DFT results

NbSiC2 (space group P3m1) by DFT-PBE => ΔH_f 0.1 eV atom⁻¹
Fe5Co2Ni3 (space group P2/m), -2% uniaxial strain along [010] by MEAM (force field) => mean atomic volume 11 Å³ per atom
BiSbS₃, freestanding sheet by BLYP => electron affinity 4.8 eV
TaTeSe, freestanding sheet, on the lattice of MoTeSe by r2SCAN+rVV10 => density of states N(E) averaged over approximately E_F ± 0.2 eV 0.916 states/eV per atom
ordered Hf₀.₅Zr₀.₅Se₂ (space group #123) by PBE+rVV10L => mean atomic volume 23 Å³ per atom
VW3 (space group Cmmm), +0.5% biaxial strain in the (001) plane by DFT-PBEsol => density of states N(E) averaged over approximately E_F ± 0.2 eV 0.478 states/eV per atom, strain energy 1.102 meV atom⁻¹, average in-plane normal stress (+ tensile, − compressive) 2.287 GPa
ordered W₀.₅Mo₀.₅ (space group #65) by DFT (LDA) => density of states N(E) averaged over approximately E_F ± 0.2 eV 0.547 states/eV per atom, average v_F 7.903 10⁵ m/s
GaIn₂Sb₃ (space group #9) by DFT-PBEsol => avg. NN distance at the In site (4 neighbors) 2.819 Å
Pb2PH (space group P3m1) by DFT-HSE06 => calculated band-gap energy 0.0 eV
Be2MgZn2O5 (space group Cm), -3% biaxial strain in the (001) plane by DFT-PBEsol => effective mass of electrons 0.35 mₑ
AuNiSeTe (space group #160), at 12 GPa by DFT-r2SCAN => calculated band-gap energy 0.0 eV
CoNi₂Sn₆ (space group #71) by rSCAN => density of states N(E) averaged over approximately E_F ± 0.2 eV 0.354 states/eV per atom
sulvanite copper niobium sulfide, +1% uniaxial strain along [001] by MACE-MPA-0 (machine-learned potential) => mean atomic volume 22 Å³ per atom; vs observed: unstrained Cu3NbS4 (P-43m): volume 20.80 Å³/atom (294 K, diffraction)
In₂TeN (space group #40) by DFT (LDA) => hole eff. mass (directional harmonic avg.) 0.620 mₑ
Sr₃Hf₂SnO₉ (space group #123) by DFT-PBE => hole eff. mass (directional harmonic avg.) 1.349 mₑ
cinnabar (HgS) (space group P3221), -3% biaxial strain in the (0001) plane, other dimensions held by PBE+D3(BJ) => lowest zone-center optical phonon frequency (negative if imaginary) 35.06 cm^-1
CuGaF4 (space group R-3m) by vdW-DF-cx => mean atomic volume 11 Å³ per atom
Ti₂N₂O (space group #36) by DFT-PBEsol (remark: doubtful) => hole eff. mass (directional harmonic avg.) 1.773 mₑ
V2AlC MAX phase (space group P63/mmc), +2% uniaxial strain along [0001] by DFT-r2SCAN => calculated band-gap energy 0.0 eV; vs observed: unstrained V2AlC (MAX phase, P63/mmc): band gap 0 eV (a metal, no gap)
rock salt scandium monoselenide (space group #225), +1.6% uniaxial strain along [111] by DFT-PBEsol => calculated band-gap energy 0.0 eV
NaCl-type strontium telluride, +3% biaxial strain in the (001) plane by SCAN (remark: doubtful) => effective mass of electrons 0.38 mₑ
Ge₂V₂Te₅ (space group #164) by DFT-PBE => magnetization M 0.5 μ_B/atom
sodium sulfate-V, +3% biaxial strain in the (001) plane by rSCAN (remark: doubtful) => hole eff. mass (directional harmonic avg.) 6.765 mₑ
GeSb₂S₄, freestanding sheet, +0.5% biaxial strain in its plane by rev-vdW-DF2 (remark: doubtful) => electron affinity 6.2 eV